BN [P-6m2, No. 187]
functional: vdW-DF-C09
G_VRH: 109.0 GPa
E_Hill: 267.9 GPa
C11: 947.1 GPa
C12: 230.4 GPa
C13: -0.55 GPa
measured: BN (hexagonal, P63/mmc): Young's modulus = 85.22 GPa (ceramic, 297 K, hot-pressed, 97% BN, parallel to molding pressure); BN (zincblende, F-43m): shear modulus = 399 GPa (single crystal, Brillouin scattering)

ordered TaSi0.75Ge0.25 [Pmmm, No. 47]
functional: PET-OMat-S (machine-learned potential)
G_VRH: 76.55 GPa
E_Hill: 199.4 GPa
Poisson's ratio (Voigt–Reuss–Hill average): 0.302
polycrystalline longitudinal sound velocity: 4.889 km s⁻¹
transverse sound velocity vt of the polycrystalline aggregate: 2.602 km s⁻¹
Debye temperature from elastic wave velocities: 342.3 K

InN
functional: DFT (r2SCAN)
G_VRH: 56.50 GPa
E_Hill: 149.4 GPa
C11: 223.2 GPa
C12: 110.7 GPa
C13: 91.41 GPa
C33: 227.9 GPa
measured: C12 = 104 GPa (wurtzite, 300 K); InN (P63mc): C11 = 225 GPa (film, grazing-incidence inelastic x-ray scattering), C13 = 108 GPa (film, grazing-incidence inelastic x-ray scattering), C33 = 265 GPa (film, grazing-incidence inelastic x-ray scattering)

AlSb
functional: MACE-MPA-0 (machine-learned potential)
G_VRH: 25.01 GPa
E_Hill: 64.93 GPa
C11: 76.27 GPa
C12: 42.36 GPa
C44: 32.45 GPa
Poisson's ratio (Voigt–Reuss–Hill average): 0.298
measured: shear modulus = 33 GPa (polycrystal, 298 K), Young's modulus = 83 GPa (polycrystal, 298 K), C11 = 87.7 GPa, C12 = 44.27 GPa (single crystal, 300 K), C44 = 40.76 GPa (single crystal, 298 K), Poisson's ratio = 0.33 (zincblende)

TiSiC2 [P3m1, No. 156]
functional: DFT (PBE)
G_VRH: 79.84 GPa
E_Hill: 208.0 GPa
C11: 332.9 GPa
C12: 117.1 GPa
C13: 123.9 GPa

H2CdO2 [Cm]
functional: PBE+D3(BJ)
G_VRH: 20.46 GPa
E_Hill: 55.47 GPa
total energy with respect to the P-3m1 structure: -11.73 meV/atom

CuTe [F-43m, No. 216]
functional: PET-MAD-S 1.6 (machine-learned potential)
G_VRH: 14.71 GPa
E_Hill: 40.98 GPa
C11: 76.85 GPa
C12: 57.27 GPa
C44: 19.33 GPa
Poisson's ratio (Voigt–Reuss–Hill average): 0.393

ScN [Fm-3m, No. 225], in the unit cell of InN
functional: DFT (PBE)
G_VRH: 103.9 GPa
E_Hill: 239.5 GPa
C11: 196.9 GPa
C12: 74.04 GPa
C44: 147.7 GPa

Mg3Cd2Zn3Se8 [Cmm2]
functional: PET-OMat-S (machine-learned potential)
G_VRH: 19.49 GPa
E_Hill: 51.55 GPa
Poisson's ratio (Voigt–Reuss–Hill average): 0.323
polycrystalline longitudinal sound velocity: 4.098 km s⁻¹
transverse sound velocity vt of the polycrystalline aggregate: 2.096 km s⁻¹
Debye temperature from elastic wave velocities: 235.0 K

In2AlAs3 [I-4m2]
functional: DFT (PBE)
G_VRH: 29.27 GPa
E_Hill: 74.42 GPa
C11: 99.96 GPa
C12: 22.64 GPa
C13: 40.95 GPa
C33: 79.21 GPa

anatase-type ZrO2 [I4_1/amd, No. 141]
functional: DFT (LDA)
G_VRH: 33.54 GPa
E_Hill: 95.10 GPa
total energy with respect to the P21/c structure: 102.8 meV/atom
Poisson's ratio (Voigt–Reuss–Hill average): 0.418
polycrystalline longitudinal sound velocity: 6.975 km s⁻¹
measured: ZrO2 (monoclinic, P21/c): shear modulus = 96.5 GPa; ZrO2 (phase not stated): Young's modulus = 200 GPa (ceramic, in tension), Poisson's ratio = 0.3 (commercial gauge block ceramic), longitudinal speed of sound = 7020 m/s (ceramic, sample density 5.70 g/cm3)

AuAgSc2 [Fm-3m]
functional: MACE-MPA-0 (machine-learned potential)
G_VRH: 36.47 GPa
E_Hill: 94.70 GPa
C11: 112.7 GPa
C12: 61.09 GPa
C44: 46.00 GPa
Poisson's ratio (Voigt–Reuss–Hill average): 0.298

ordered NiGe0.25Si0.75 [Pm, No. 6]
functional: SevenNet-l3i5 (machine-learned potential)
G_VRH: 50.57 GPa
E_Hill: 138.3 GPa

SrCu2S2 [I4/mmm, No. 139], in the unit cell of BaCu2S2
functional: PET-OMat-S (machine-learned potential)
G_VRH: 16.43 GPa
E_Hill: 44.53 GPa
C11: 110.7 GPa
C12: 13.20 GPa
C13: 28.68 GPa
C33: 97.98 GPa

ZrMoCN [P-3m1, No. 164]
functional: PET-MAD-S 1.6 (machine-learned potential)
G_VRH: 153.9 GPa
E_Hill: 383.8 GPa
C11: 415.1 GPa
C12: 108.5 GPa
C13: 190.0 GPa
C33: 503.0 GPa

ordered PbZr0.5Hf0.5O3 [R3m, No. 160]
functional: DFT (PBE)
G_VRH: 56.52 GPa
E_Hill: 147.2 GPa
total energy with respect to the Cm structure: -0.30 meV/atom
Poisson's ratio (Voigt–Reuss–Hill average): 0.302
polycrystalline longitudinal sound velocity: 4.777 km s⁻¹